Calculated properties

| crystal | space group | case | measured | functional | remark | result |
|---|---|---|---|---|---|---|
| alpha-SnSe | Pnma | sheet, 4 layers | - | rev-vdW-DF2 | doubtful | cleavage energy 0.5 J m-2 |
| Rb₃Bi | P6₃/mmc, hexagonal | (0001) slab, t_film = 17.4 Å | - | r²SCAN | - | E_vac − E_CBM 1.8 eV |
| ScTiBiAlO₆ | R3, rhombohedral | - | - | PBE | doubtful: it includes the strain energy of another functional's geometry | enthalpy of formation -2.6 eV per atom |
| Al₂B₂PN₃ | P6̄m2, hexagonal | - | - | rVV10 | - | enthalpy of formation 0.9 eV per atom |
| InGaAlN₃ | P2₁, monoclinic | (100) slab, t_film = 14.7 Å | - | PBEsol | - | ionization potential (IP) 5.6 eV |
| SnGe | Fmmm, orthorhombic | Zn substitutional on Ge (Zn_Ge), biaxial ε_∥ = +3% on (001), 4.17% Zn | - | PBE | - | cell length a 5.647 Å; b 6.284 Å; c 11.12 Å; average distance from the dopant site to its 5 nearest neighbors 2.865 Å; volumetric strain based on volume per atom 0.087 % |
| Ga4AlP2As3 | I-4m2 | (100) surface, 3.9 Å film | - | PBE | - | E_vac − E_CBM 3.7 eV |
| hexagonal CuS | - | - | - | BLYP | - | near-Fermi-level density of states (DOS, window half-width ≈ 0.4 eV) 0.371 states/eV per atom |
| TaWMoS₆ | Cm, monoclinic | sheet, 1-layer-thick film | - | PBE+D3(BJ) | - | ⟨d_NN⟩ 2.417 Å; z_max − z_min of the atomic positions 3.149 Å; cell length a 3.222 Å; b 16.75 Å |
| Pd4Se | P-421c | - | - | PET-OMAD-S (machine-learned potential) | - | V/N 15 Å³/atom |
| InAlSb₂ | R3m, rhombohedral | Si substitutional on Sb (Si_Sb) (next to 3 Al and 1 In), sublattice concentration 1/14 | - | PBEsol | doubtful | substitution energy 0.9 eV |
| B2 CoGa | - | (110) slab, t_film = 8.1 Å | - | PBE | - | ⟨d_NN⟩ 2.463 Å; separation of the film's two opposite outermost atomic planes 6.506 Å; closest atom–atom distance 2.423 Å |
| Ga₈PAs₆Sb | Pmm2, orthorhombic | - | - | PBEsol | - | cell length a 8.057 Å; b 8.060 Å; c 5.670 Å |
| IrCoAl2 | - | (110) film, about 8 Å thick, with Ti for the outermost Al | - | PBE | - | workfunction 4.6 eV |
| SiO₂ | Pna2₁, orthorhombic | (010) slab, t_film = 14.1 Å | bulk SiO2 (P42/mnm): optical gap = 8.75 eV (single crystal, 290 K, optical absorption threshold) | HSE06@PBE | - | calculated lowest direct bandgap 5.710 eV |
| Cd2SSe | P3m1 | (11-20) surface, 8.6 Å film | - | HSE06@PBE | - | E_vac − E_CBM 4.1 eV |
| Cd₅SeTe₄ | Cm, monoclinic | neutral Cd-site vacancy (V_Cd) (site 3 of 5), supercell size: 30 atoms, reference: pure elements | - | PET-MAD-S 1.6 (machine-learned potential) | - | defect formation energy 3.0 eV |
| Mg₂SnSiN₄ | Pc, monoclinic | - | - | LDA | - | conduction-band effective mass 0.27 m_e |
| α-SnO | P4/nmm, tetragonal | sheet, 5 ML | - | PBE+D3(BJ) | - | ⟨d_NN⟩ 2.244 Å; z_max − z_min of the atomic positions 21.46 Å; average spacing between neighboring layers 4.778 Å |
| Li₄CuAgAu₂O₄ | Fmm2, orthorhombic | - | - | SevenNet-0 (machine-learned potential) | - | V/N 13 Å³/atom |
| Sb₂S₂BrI | - | sheet | - | PBE | - | ionization potential (IP) 5.5 eV |
| Ru2Si | Pnma | (001) surface, 7.4 Å film | - | PBEsol | - | workfunction 4.7 eV |
| Bi2O3 | R-3c | (0001) surface, 9.2 Å film | - | MACE-MPA-0 (machine-learned potential) | - | surface energy 0.3 J m-2 |
| MoSi7C8 | R3m | Ga substituting for Si (site 5 of 7), 14.3% Ga | - | r²SCAN | doubtful: the average over energy may be far from the value at the Fermi level itself, and can even change the other way | near-Fermi-level density of states (DOS, window half-width ≈ 0.4 eV) 0.104 states/eV per atom |